Computed values

monoclinic SSeW in Cm, No. 8, 2D slab, 3 layers | revPBE | calculated band gap 1.10 eV [experimental value: SSeW (P3m1): optical gap 1.9 eV (film, 1 layer, 0 K, photoluminescence)]
hexagonal rhenium in P6_3/mmc, No. 194, neutral single vacancy (site 2 of 2), 36-atom cell, from the pure elements | LDA (remark: doubtful: it includes the strain energy of another functional's geometry) | formation energy 4.52 eV
orthorhombic MoSSe3W in Pmn2_1, No. 31, neutral molybdenum antisite on the sulfur site, 24-atom cell, from the pure elements | MACE-MPA-0 (machine-learned potential) (remark: doubtful: it includes the strain energy of another functional's geometry) | formation energy 4.58 eV
FeB-type hafnium monosilicide, (100) surface, 3.4 Å film | PBE (remark: doubtful: it includes the strain energy of another functional's geometry) | surface energy 2.45 J/m2
cubic lithium hydride in Fm-3m, No. 225, (110) surface, 9.8 Å film | rSCAN | ionization potential 4.49 eV
cubic CuNi2Zn in Fm-3m, No. 225, (110) surface, 4.0 Å film | PBEsol | work function 4.83 eV
Li4BaP2 in I41/amd, neutral P interstitial, 28-atom cell | PBEsol | largest shift of a host atom 2.259 Å
monoclinic Al2GaInO6 in Cm, No. 8, neutral oxygen monovacancy (next to 1 Al and 2 Ga), 30-atom cell | PBEsol | mean outward shift of the defect site's first shell of neighbours -0.085 Å | largest shift of a host atom 0.247 Å
SnSiGe2 in P-4m2, In substituting for Sn, 1 in 8 | LDA (remark: doubtful) | substitution energy 0.22 eV
monoclinic Ge9SiSn2 in Cm, No. 8 | PBEsol+SOC (remark: doubtful: it includes the strain energy of another functional's geometry) | energy of mixing from Ge3Si and Ge3Sn in the Cm structure 4.972 meV/atom
SnSi4C5 in R3m, B substituting for C (site 2 of 5), 1 in 15 | PBE | lattice constant a 3.203 Å | lattice constant c 39.76 Å | mean distance from the doped site to its 4 nearest neighbours 1.978 Å | change in volume per atom 1.423 %
trigonal SSn3Te2 in P-3m1, No. 164, neutral tellurium monovacancy, 24-atom cell | r2SCAN | calculated widest gap near the Fermi level 0.308 eV | calculated gap between filled and empty levels 0.308 eV